Calculated properties

SevenNet-l3i5 (machine-learned potential) gives Mg2C2O3Se3 in C2 a volume of 20.4 Å³ per atom.
GGA-PBEsol predicts that SrCuSb in P6₃/mmc has a volume of 25.2 Å³ per atom.
LDA gives ZnSiSb₂ in P3m1 (+1.2% uniaxial strain along [0001]) a volume of 27.2 Å³ per atom.
LDA gives GaAlAsBi in R3m (+0.5% biaxial strain in the (11-20) plane) a volume of 26.6 Å³ per atom.
r²SCAN predicts that In₂NSb in R3m has a volume of 24.1 Å³ per atom.
MACE-MPA-0 (machine-learned potential) gives ordered CrSe₀.₅Te₀.₅ in Pmn2₁ a volume of 21.4 Å³ per atom.
PBE+U gives Ca₂ScCoO₅ in Ima2 a volume of 13.3 Å³ per atom.
r²SCAN predicts that geikielite (MgTiO₃) in R3̄ (at 10 GPa) has a volume of 9.7 Å³ per atom. Experimentally, MgTiO3 (R-3) at ambient pressure has a volume of 10.26 Å³/atom (diffraction).
MACE-MPA-0 (machine-learned potential) predicts that Chevrel-phase NaMo₆Se₈ (+2% biaxial strain in the (10-10) plane) has a volume of 22.0 Å³ per atom. As measured, unstrained NaMo6Se8 (R-3) has a volume of 20.66 Å³/atom (300 K, diffraction).
PBE+U gives CaMn₃PtO₆ in R3̄c a volume of 12.5 Å³ per atom.
GGA-PBE gives MgBNi₃ in Pm3̄m a volume of 11.6 Å³ per atom.
PET-OMat-S (machine-learned potential) gives YAlPAs in R3m a volume of 26.8 Å³ per atom.